Simulation summary

AuCu3-type LaPd3 was studied in rVV10, where its mean atomic volume equals 19.4 Å3/atom. When LaPd3 (Pm-3m) is measured, the volume is 18.98 Å³/atom (diffraction).
Ag12NiIn3 in P4/mmm was studied in PBEsol, where its mean atomic volume equals 17.0 Å3/atom.